Zn5S4Te (space group R3m), at 1.5 GPa
functional: M06
calculated lowest direct bandgap: 1.708 eV

monoclinic HgBr3 (space group C2)
functional: PBEsol
calculated lowest direct bandgap: 2.037 eV

hexagonal ordered Mo0.5W0.5Se2 (space group P-6m2)
functional: PBEsol+SOC
calculated lowest direct bandgap: 1.056 eV
experiment: Mo0.5W0.5Se2 (alloy, P63/mmc): smallest direct gap = 1.56 eV (optical absorption at room temperature)

K3InP2 (space group Ibam)
functional: sX-LDA
calculated lowest direct bandgap: 0.994 eV

triclinic RbCsHOCl (space group P1), (001) in-plane biaxial strain of +1.5%
functional: evGW0@r2SCAN
calculated lowest direct bandgap: 6.070 eV

trigonal ordered AlAs0.5Sb0.5 (space group P3m1), (0001) in-plane biaxial strain of -0.5%
functional: PBE0
calculated lowest direct bandgap: 1.605 eV

cubic IrTaGe (space group F-43m), at the lattice parameters of TaIrSi
functional: HSE06
calculated lowest direct bandgap: 2.473 eV

Mg2Zn2S3Te (space group P3m1)
functional: HSE06
calculated lowest direct bandgap: 1.125 eV

Li2Sr2BrCl5 (space group P1)
functional: HSE06
calculated lowest direct bandgap: 6.264 eV

orthorhombic ordered Ge0.25Sn0.75O2 (space group Pmmm)
functional: HSE06
calculated lowest direct bandgap: 2.650 eV

monoclinic ZnBa2O2I2 (space group C2/m)
functional: DD-PBE0
calculated lowest direct bandgap: 5.310 eV

α-N (space group Pa-3)
functional: HSE06+D3
calculated lowest direct bandgap: 9.608 eV
experiment: N2 (Pa-3): optical gap = 8.5 eV (film, 6 K, VUV absorption)

CsKCa2As2 (space group P4mm)
functional: TASK
calculated lowest direct bandgap: 3.032 eV

orthorhombic Cs2H2FBr3 (space group Fmm2), at the lattice parameters of Cs2H2FCl3
functional: evGW0@r2SCAN
calculated lowest direct bandgap: 7.011 eV

monoclinic Al4BAs3Sb2 (space group Cm), at the lattice parameters of Ga4BAs3Sb2
functional: GW (G₀W₀@HSE06)
calculated lowest direct bandgap: 1.606 eV

trigonal Zn2Cd3MgSe6 (space group P3m1), (11-20) in-plane biaxial strain of +0.8%
functional: r2SCAN
calculated lowest direct bandgap: 1.283 eV

cubic AlLiK2H6, (001) in-plane biaxial strain of +1.6%
functional: HSEsol
calculated lowest direct bandgap: 3.743 eV

H-LaBO3 (space group P21/m)
functional: r2SCANh
calculated lowest direct bandgap: 6.330 eV

trigonal Zn3S2Se (space group P3m1)
functional: r2SCAN
calculated lowest direct bandgap: 2.178 eV

monoclinic MgAs2O6 (space group C2/m)
functional: optB88-vdW
calculated lowest direct bandgap: 2.382 eV

tetragonal NbLi3O4 (space group I4/mmm)
functional: HSE06
calculated lowest direct bandgap: 2.714 eV

tetragonal Ga2InAsSb2 (space group I-4m2)
functional: HSE06
calculated lowest direct bandgap: 0.400 eV

NiAs-type MgTe
functional: evGW0@r2SCAN
calculated lowest direct bandgap: 3.365 eV
experiment: MgTe (F-43m): band gap = 3.6 eV

BeHgZn2S4 (space group I-42m)
functional: EV93
calculated lowest direct bandgap: 2.273 eV

rhombohedral SnPb2Mg2S5 (space group R3m), at p = 3 GPa
functional: r2SCANh
calculated lowest direct bandgap: 1.378 eV

rhombohedral BiInNa2Cl6 (space group R3)
functional: DD-RSH-CAM
calculated lowest direct bandgap: 4.955 eV

orthorhombic InSc2N3 (space group Immm), [100] axis strained by +3%, remaining dimensions unchanged
functional: HSE06
calculated lowest direct bandgap: 2.877 eV

rhombohedral TiSrO3 (space group R3c)
functional: HSE06
calculated lowest direct bandgap: 3.575 eV
experiment: TiSrO3 (cubic perovskite): smallest direct gap = 3.75 eV (298 K, Gamma-Gamma)

B3N2P (space group I-4m2), -0.8% uniaxial strain along [110]
functional: r2SCANh
calculated lowest direct bandgap: 2.572 eV

K4IBrCl2F4 (space group Amm2), -4.5% biaxial strain in the (001) plane, other dimensions held
functional: ωB97X
calculated lowest direct bandgap: 8.297 eV

orthorhombic CsHO (space group Cmc21), (001) in-plane biaxial strain of +3%
functional: evGW0@r2SCAN
calculated lowest direct bandgap: 6.364 eV

monoclinic ordered Sc0.5In0.25Al0.25N (space group P2/m)
functional: DSH
calculated lowest direct bandgap: 3.045 eV